Co1 Ni5 (P4/mmm, #123), +1.5% (001) biaxial strain
functional: r2SCAN-L
total magnetic moment per atom: 0.82 μ_B/atom

TaFe (Pm-3m), spins up-up-down-down
functional: LDA
total magnetic moment per atom: 0.00 μ_B/atom

CrVO4-type PVO4 (Cmcm), spins parallel
functional: PBEsol
total magnetic moment per atom: 0.33 μ_B/atom

Br5 Mn1 Sc1 (C2/c, #15)
functional: r2SCAN
total magnetic moment per atom: 0.71 μ_B/atom

Ca1 Fe1 O6 Sb2 (R3, #146), using the CaFeBi2O6 cell parameters
functional: OFR2
total magnetic moment per atom: 0.40 μ_B/atom

Hf2 S2 Se4 V1 (P-3m1, #164), [0001] axis strained uniaxially by +1.6%
functional: PBEsol
total magnetic moment per atom: 0.12 μ_B/atom

Pt1 Se2 Te2 V1 (Cm, #8), collinear up-up-down state
functional: rVV10
total magnetic moment per atom: 0.06 μ_B/atom

Pd8Ni3Pt (P1), -0.8% uniaxial strain along [100]
functional: HSE06
total magnetic moment per atom: 0.53 μ_B/atom

Cl2 Cr1 F1 (Immm, #71), +2% (001) biaxial strain
functional: DD-r2SCANH
total magnetic moment per atom: 0.75 μ_B/atom

Pt2 Ta5 V1 (P-4m2, #115), AFM, alternating (100) planes
functional: r2SCAN
total magnetic moment per atom: 0.00 μ_B/atom

O12 Rh2 Y5 (C2/m, #12)
functional: PBEsol
remark: doubtful: the smearing may have much effect on the result
total magnetic moment per atom: 0.15 μ_B/atom

Zr2CoAs2 (P63/mmc)
functional: revTPSS
total magnetic moment per atom: 0.14 μ_B/atom

cubic perovskite SrFeO3 (Pm-3m, #221), collinear up-up-down state
functional: HSE06
total magnetic moment per atom: 0.27 μ_B/atom
expt.: SrFeO3 (Pm-3m): saturation moment per atom = 0.7 μB (in a saturating field, 4 K, pulsed-field magnetization along [111])

Ni7 Rh3 (C2/m, #12)
functional: r2SCAN
total magnetic moment per atom: 0.85 μ_B/atom

Al2 Ir2 Mn1 Ru1 Zr2 (P-4m2, #115)
functional: r2SCAN
total magnetic moment per atom: 0.47 μ_B/atom

Ag1 Co2 Cu1 (P4mm, #99)
functional: r2SCAN
total magnetic moment per atom: 0.91 μ_B/atom

Cr3 Sb2 V3 (R32, #155), using the V3Mo3Sb2 cell parameters
functional: PBEsol
total magnetic moment per atom: 0.13 μ_B/atom

Co4 Fe1 Pt1 (F-43m, #216), using the NbCo4Pt cell parameters
functional: WC
total magnetic moment per atom: 1.69 μ_B/atom

Fe5 Si7 (I4mm, #107), -3% (001) biaxial strain
functional: r2SCAN
total magnetic moment per atom: 0.44 μ_B/atom

Co5 Mo1 Ni1 Ti1 (Pmm2, #25)
functional: r2SCAN
remark: doubtful
total magnetic moment per atom: 0.64 μ_B/atom

UGeSe (I4/mmm), +1.5% uniaxial strain along [001]
functional: PBEsol+SOC
remark: doubtful
total magnetic moment per atom: 0.45 μ_B/atom

O1 Pu1 (R-3m, #166), [1-100] axis strained uniaxially by +2.4%
functional: HSE06
remark: doubtful: the cells may be in different spin or electronic states, so their differences needn't come from the stated change
total magnetic moment per atom: 0.01 μ_B/atom

Fe4NiAl5 (P4/mmm)
functional: WC
total magnetic moment per atom: 0.22 μ_B/atom

Ti3Co8Al (P3m1)
functional: r2SCAN
remark: doubtful
total magnetic moment per atom: 0.79 μ_B/atom